DFT results

According to PBE0, spinel Cr2NiO4 in Fd-3m, cubic (remark: in its own antiferromagnetic order) has a magnetization M of 0.00 μ_B/atom. Measurements on it find a saturation moment per atom of 0.043 μB (spinel).

According to BLYP, MnBaO3 in P63mc, hexagonal (remark: in its own antiferromagnetic order) has a magnetization M of 0.00 μ_B/atom.

At the DFT-r2SCAN level, Fe2As in P4/nmm, tetragonal (remark: in its own antiferromagnetic order) shows a magnetization M of 0.00 μ_B/atom.

At the revPBE+D3 level, BaMn2Sb2 in I4/mmm (remark: D3 may have made this false; in its own antiferromagnetic order) shows a magnetization M of 0.00 μ_B/atom.

At the vdW-DF-cx level, cubic NiS2 (remark: in its own antiferromagnetic order) shows a magnetization M of 0.00 μ_B/atom.

At the HSEsol level, EuPd2Si2 in I4/mmm (remark: in its own antiferromagnetic order) shows a magnetization M of 0.00 μ_B/atom.

According to DFT-HSE06, tephroite (Mn2SiO4) (remark: in its own antiferromagnetic order) has a magnetization M of 0.00 μ_B/atom.

According to optB86b-vdW, MnSn2 in I4/mcm (remark: in its own antiferromagnetic order) has a magnetization M of 0.00 μ_B/atom.

At the revPBE+D3 level, magnetite (Fe3O4) (remark: D3 may have made this false) shows a magnetization M of 0.57 μ_B/atom. In the lab, Fe3O4 (Fd-3m) shows a saturation moment per atom of 0.586 μB (approximate).

At the LAK level, NiMn in P4/mmm, tetragonal shows a magnetization M of 2.49 μ_B/atom.

At the revPBE+D3 level, In5CoCe in P4/mmm, tetragonal shows a magnetization M of 0.12 μ_B/atom.

According to DFT-r2SCAN, GaTiCo2 in Fm-3m, cubic (remark: in its own antiferromagnetic order) has a magnetization M of 0.00 μ_B/atom. Experiment gives GaTiCo2 (Fm-3m) a saturation moment per atom of 0.2 μB (L2_1).

At the HSEsol level, orthorhombic perovskite MnNaF3 (remark: in its own antiferromagnetic order) shows a magnetization M of 0.00 μ_B/atom.

At the DFT-r2SCAN level, hexagonal Fe2P shows a magnetization M of 1.05 μ_B/atom. As measured, it has a saturation moment per atom of 0.98 μB (single crystal, 4.2 K, magnetization along the principal axes).

At the rev-vdW-DF2 level, MnBi2Te4 in R-3m, rhombohedral (remark: in its own antiferromagnetic order) shows a magnetization M of 0.00 μ_B/atom.

According to LAK, Ti4O7 in P-1 has a magnetization M of 0.18 μ_B/atom.

At the DFT-PBE level, tetragonal Cr5Si3 shows a magnetization M of 0.00 μ_B/atom.

According to B3LYP, linnaeite (Co3S4) (remark: in its own antiferromagnetic order) has a magnetization M of 0.00 μ_B/atom.

According to rev-vdW-DF2, spinel Cr2HgSe4 has a magnetization M of 0.86 μ_B/atom. Experimentally, it has a saturation moment per atom of 0.806 μB (spinel).

At the r2SCAN+D3 level, double perovskite Cs2NaFeCl6 in Fm-3m (remark: in its own antiferromagnetic order) shows a magnetization M of 0.00 μ_B/atom.

According to r2SCAN+rVV10, Ni2LuB2C in I4/mmm, tetragonal has a magnetization M of 0.00 μ_B/atom.

At the revPBE level, tetragonal Mn2Sb in P4/nmm shows a magnetization M of 0.42 μ_B/atom. As measured, it has a saturation moment per atom of 0.627 μB (tetragonal).

At the PBE0 level, Os2CsO6 in Fd-3m, cubic (remark: in its own antiferromagnetic order) shows a magnetization M of 0.00 μ_B/atom.

According to optB86b-vdW, Cr2S3O12 in R-3, rhombohedral (remark: in its own antiferromagnetic order) has a magnetization M of 0.00 μ_B/atom.